DFT results

We ran DFT-r2SCAN on titanium silicocarbide (Ti3SiC2) in P63/mmc, hexagonal and found that its cohesive energy is 6.58 eV per atom.
We ran revPBE on CaCuP2O7 in P21/c, monoclinic and found that its volume is 12.8 Å³/atom. When it is measured, the volume is 11.77 Å³/atom (diffraction).
We ran rVV10 on nickel(II) tungstate (NiWO4) in P2/c, monoclinic and found that its lattice constant a is 4.607 Å, its lattice constant b is 5.736 Å, its lattice constant c is 4.981 Å and its cell angle β is 89.92 degrees. Experimentally, NiWO4 (P2/c) has a = 4.599, b = 5.664, c = 4.91 Å (powder X-ray diffraction, on the paper's own axes).
We ran BLYP on manganese bismuth telluride (Bi2MnTe4) in R-3m, rhombohedral (remark: it relaxed far from the starting structure; without LO-TO splitting) and found that its top optical phonon is 136 cm-1.
We ran SCAN on niningerite (magnesium sulphide) and found that its theoretical band gap is 3.44 eV.
When KEuSiS4 in P21, monoclinic is calculated with r²SCAN+rVV10, the volume is 25.0 Å³/atom. Measurements on it find a volume of 24.64 Å³/atom (170 K, diffraction).
When mercuric sulfate (HgSO4) in Pmn21, orthorhombic is calculated with rev-vdW-DF2, the theoretical least direct gap is 1.76 eV.
We ran DFT-r2SCAN on GdScO3 in Pnma and found that its cohesive energy is 7.10 eV per atom.